Computed values

compound & space group & case & experiment & functional & remark & result \\
\hline
SnO2 & P42/nmc & - & - & mBJ & - & hole effective mass m$_{h}$* harmonically averaged over directions 1.216 m0 \\
hexagonal GaS & P$\bar{6}$m2 & biaxial ε$_{∥}$ = -1.5%, (0001) plane & - & CHGNet 0.3.0+D3(BJ) (machine-learned potential) & - & strain energy 3.846 meV per atom; average in-plane stress (σ$_{xx}$ + σ$_{yy}$)/2 (tensile > 0) -1.844 GPa \\
MgZn3O4 & P3m1 & +2% biaxial strain in the (0001) plane & Mg0.25Zn0.75O (alloy, wurtzite, P63mc): band gap 3.8 eV (film, 300 K, optical absorption) & GW (G0W0 from PBE) & - & theoretical smallest direct gap 2.627 eV \\
L10 TiAl & - & under an applied pressure of 9 GPa & - & LDA & - & DOS near E$_{F}$ (about ±0.2 eV) 0.879 states/eV per atom; average Fermi velocity 3.773 10⁵ m/s \\
trigonal ordered WS$_{0.75}$SeTe$_{0.25}$ & P3m1 & under an applied pressure of 2 GPa & - & GFN1-xTB (tight binding) & - & theoretical bandgap energy 0.60 eV \\
orthorhombic TlCdI$_{3}$ & Cmcm & cell parameters taken from TlGeI$_{3}$ & - & r2SCAN & - & theoretical smallest direct gap 2.588 eV \\
HfNCl & R-3m & - & - & PBE+D3(BJ) & - & static ε$_{r}$ 10.9 \\
InGaO3 & R3c & +2% biaxial strain in the (10-10) plane & - & r2SCAN & - & electron band mass 0.20 m0 \\
rhombohedral Sn$_{2}$GeSi$_{4}$ & R3m & biaxial ε$_{∥}$ = +1%, (0001) plane & - & SevenNet-0 (machine-learned potential) & - & strain energy 1.217 meV per atom; average in-plane stress (σ$_{xx}$ + σ$_{yy}$)/2 (tensile > 0) 0.794 GPa \\
trigonal Hf$_{2}$NbCN$_{2}$ & P$\bar{3}$m1 & - & - & r2SCAN & - & density 11.75 g cm⁻³; mean distance to the closest neighbouring atom 2.256 angstrom; a-axis lattice constant 3.200 angstrom; lattice parameter c 7.807 angstrom; mean Nb-site bond distance (CN = 6) 2.251 angstrom \\
cubic Ge$_{3}$N$_{4}$ & I$\bar{4}$3d & ε$_{biax}$ = +1.5% in the (111) plane, all other strains zero & - & PBE0@PBE & - & theoretical smallest direct gap 3.681 eV \\
W3Mo2 & Fmmm & -2% biaxial strain in the (001) plane & - & PBE & - & DOS near E$_{F}$ (about ±0.2 eV) 0.535 states/eV per atom; average in-plane stress (σ$_{xx}$ + σ$_{yy}$)/2 (tensile > 0) -11.18 GPa \\
monoclinic Au$_{3}$Cu$_{5}$Sn$_{8}$ & Pm & - & - & PBE & - & DOS near E$_{F}$ (about ±0.4 eV) 0.322 states/eV per atom \\
trigonal GaInAlN$_{3}$ & P3m1 & - & - & PBE & - & density 6.765 g cm⁻³; mean distance to the closest neighbouring atom 2.144 angstrom; a-axis lattice constant 3.075 angstrom; lattice parameter c 7.601 angstrom; mean Ga-site bond distance (CN = 6) 2.154 angstrom \\
WCrCN & I-4m2 & at 2 GPa & - & SevenNet-0 (machine-learned potential) & - & atomic volume 9.8 Å3/atom \\
cubic perovskite SrNbO$_{3}$ & Pm$\bar{3}$m & -1% [110] uniaxial strain & - & PBE & - & wavenumber of the lowest-lying optical phonon at the Brillouin zone centre (negative if imaginary) 80.31 cm^-1 \\
monoclinic Gd$_{2}$Cu$_{9}$Mn$_{3}$P$_{7}$ & Pm & - & - & PBE+U & - & ΔE$_{f}$ -0.44 eV/atom \\
tetragonal SiWO$_{5}$ & I4mm & under an applied pressure of 6 GPa & - & PBE+D3(BJ)+SOC & doubtful & hole effective mass m$_{h}$* harmonically averaged over directions 1.407 m0 \\
cubic FeS & F$\bar{4}$3m & - & FeS (α, P-62c): formation enthalpy -100 kJ/mol, or -0.5182 eV/atom (298 K) & PBE & - & ΔE$_{f}$ -0.29 eV/atom \\
tetragonal NbFeZn$_{2}$ & P4/mmm & - & - & WC & - & magnetization M 0.60 μ_B/atom \\
NaZnP & P4/nmm & -3% uniaxial strain along [001] & - & PBEsol & - & average transverse strain 0.625 % \\
trigonal Ga$_{2}$AlN$_{3}$ & P3m1 & ordered, space group P3m1, 17% unlike pairs & Ga2AlN3 (alloy, P63mc): band gap 4.09 eV (film, photoluminescence peak) & r2SCAN & - & theoretical smallest direct gap 2.835 eV \\
trigonal ordered Ge$_{0.25}$Si$_{0.75}$ & P3m1 & biaxial ε$_{∥}$ = +3%, (0001) plane & - & GFN1-xTB (tight binding) & - & theoretical smallest direct gap 0.474 eV \\
PbZnSeTe & R3m & - & - & PBE & - & ΔE$_{f}$ -0.40 eV/atom \\